| compound | space group | functional | volume [Å³ per atom] | experiment |
|---|---|---|---|---|
| CuLuP2Se6 | P-31c, No. 163 | r2SCAN+rVV10 | 23.9 | - |
| BInY3 | Pm-3m, No. 221 | PBE | 25.7 | - |
| Cr2NaO4 | C2/m, No. 12 | PBE | 11.7 | - |
| CoF6HgK2 | C2/m, No. 12 | r²SCAN | 15.3 | - |
| Fe2Na3S4 | Cm, No. 8 | r²SCAN | 22.3 | Fe2Na3S4 (Pnma): volume 21.00 Å³/atom (diffraction) |
| CsF2Tl | R-3m, No. 166 | r2SCAN+rVV10 | 23.5 | - |
| potassium tetrafluoromanganate(III) (KMnF4) | P-1, No. 2 | r2SCAN+rVV10 | 13.3 | KMnF4 (P21/c): volume 14.23 Å³/atom (diffraction) |
| cesium fluoroborate (CsBF4) | Pnma, No. 62 | PBEsol | 17.8 | volume 18.12 Å³/atom (diffraction) |